Simulation summary

Hg$_2$(HF)(OH)$_2$F$_2$ (space group P2$_1$, monoclinic) by r2SCAN+rVV10 => average volume per atom 11.7 A^3/atom
Hf$_9$C$_6$As$_4$ (space group P$\bar{3}$m1, trigonal) by PBEsol => average volume per atom 14.7 A^3/atom
CaMnHfO4 (space group Pmc21) by r2SCAN+U => average volume per atom 12.1 A^3/atom
NbCuSi (space group P$\bar{6}$2m, hexagonal) by r2SCAN => average volume per atom 14.0 A^3/atom
SrReO$_4$ (space group I4$_1$/a, tetragonal) by r2SCAN => average volume per atom 14.8 A^3/atom
pyrochlore Lu$_2$Sn$_2$O$_7$ by r2SCAN => average volume per atom 12.5 A^3/atom
beta-TeO2 (space group Pbca) by r2SCAN+D4 => average volume per atom 15.4 A^3/atom; vs measured: volume = 15.36 Å³/atom (diffraction)
Bi$_{12}$AuTa$_3$O$_{28}$ (space group P1, triclinic) by HSE06 => average volume per atom 15.1 A^3/atom
Bi$_2$MgO$_4$ (space group P2$_1$/c, monoclinic) by r2SCAN+rVV10 => average volume per atom 15.4 A^3/atom
Sr$_2$Si$_3$O$_8$ (space group P2$_1$/c, monoclinic) by r2SCAN => average volume per atom 14.4 A^3/atom
Zr$_4$SnTa$_2$O$_{14}$ (space group C2/c, monoclinic) by r2SCAN => average volume per atom 12.3 A^3/atom
MgAl2Te4 (space group R-3m) by optB88-vdW => average volume per atom 31.6 A^3/atom
Rb$_4$InHf$_3$SbO$_{12}$ (space group P3m1, trigonal) by PBEsol => average volume per atom 14.2 A^3/atom
Fe$_2$TiO$_5$ (space group Cmc2$_1$, orthorhombic) by r2SCAN+U => average volume per atom 11.4 A^3/atom; vs measured: Fe2TiO5 (C2/c): volume = 10.43 Å³/atom (diffraction)
LiGaSe2 (space group P41212) by r2SCAN+rVV10 => average volume per atom 23.9 A^3/atom; vs measured: LiGaSe2 (Pna21): volume = 22.98 Å³/atom (diffraction)
HfO$_2$ (space group Pbcn, orthorhombic) by HSE06 => average volume per atom 12.3 A^3/atom; vs measured: HfO2 (P21/c): volume = 11.53 Å³/atom (diffraction)